compound, space group, system, theory, remark, volume [Å³/atom], experiment
rhombohedral TiMo3, No. 166, -, r2SCAN, -, 15.7, -
orthorhombic PdNiAg2, No. 47, "biaxial ε_∥ = +1.6%, (010) plane", PBE, -, 15.5, -
rutile (TiO2), -, external pressure of 2.5 GPa, PBEsol, -, 10.3, TiO2 (P42/mnm) at ambient pressure: volume = 10.41 Å³/atom (diffraction)
rhombohedral PFeNi2O6, No. 146, -, MACE-MPA-0 (machine-learned potential), -, 9.4, -
rhombohedral Y3Sc3InN7, No. 160, "biaxial ε_∥ = +0.75%, (0001) plane", PBEsol, -, 12.8, -
monoclinic PdNiSi2, No. 11, -, WC, -, 13.4, -
orthorhombic TaNbAsP, No. 44, +1.5% uniaxial strain parallel to [100], PET-MAD-S 1.6 (machine-learned potential), -, 16.8, -
rhombohedral CoNi3Al4, No. 166, "biaxial ε_∥ = +1.5%, (0001) plane", CHGNet 0.3.0 (machine-learned potential), -, 12.1, -
MgCdPb2O6, R3, -, PET-MAD-S 1.6 (machine-learned potential), -, 13.1, -
Sc3GaAl2N6, Amm2, -, PET-OMat-S+D3(BJ) (machine-learned potential), -, 11.8, -
hexagonal ordered Ta0.5Nb0.5Co2, No. 187, nonmagnetic calculation, PBEsol, -, 12.2, -
monoclinic SnSi5Ge6, No. 5, "biaxial ε_∥ = +1%, (010) plane", GFN1-xTB (tight binding), -, 24.0, -
AuMn, Pm-3m, -, LDA, not the ground state, 15.0, -
orthorhombic Pd2Au, No. 63, external pressure of 4 GPa, PBEsol, -, 15.0, -
hexagonal Au2AgIn, No. 187, -, PBEsol, -, 21.1, -
monoclinic Zn2PbSn, No. 6, -, MACE-MPA-0 (machine-learned potential), doubtful, 23.1, -
hexagonal Be3Ga, No. 187, -, PET-OMAD-S (machine-learned potential), doubtful: it relaxed to a cell whose proportions differ from the given one's by over 8%, 10.6, -
monoclinic ordered MgSe0.75Te0.25, No. 8, "biaxial ε_∥ = +3%, (001) plane", PBEsol, -, 28.5, -
monoclinic ZrPtP2F2, No. 6, -, SevenNet-l3i5+D3(BJ) (machine-learned potential), doubtful: it relaxed to a cell whose proportions differ from the given one's by over 8%, 17.0, -
WVO4, Pc, -, PET-OMat-S (machine-learned potential), doubtful, 11.5, -
GaAl2N3, P-3m1, +1.2% biaxial strain in the (0001) plane, SevenNet-l3i5 (machine-learned potential), -, 9.0, -
orthorhombic BiOCl, No. 62, -, PET-OMAD-S+D3(BJ) (machine-learned potential), -, 18.3, BiOCl (P4/nmm): volume = 18.59 Å³/atom (diffraction)
monoclinic Pr2MnPt4In3, No. 11, -, PBE, -, 21.1, -
cubic perovskite KBiO3, No. 221, -, LDA, -, 14.8, -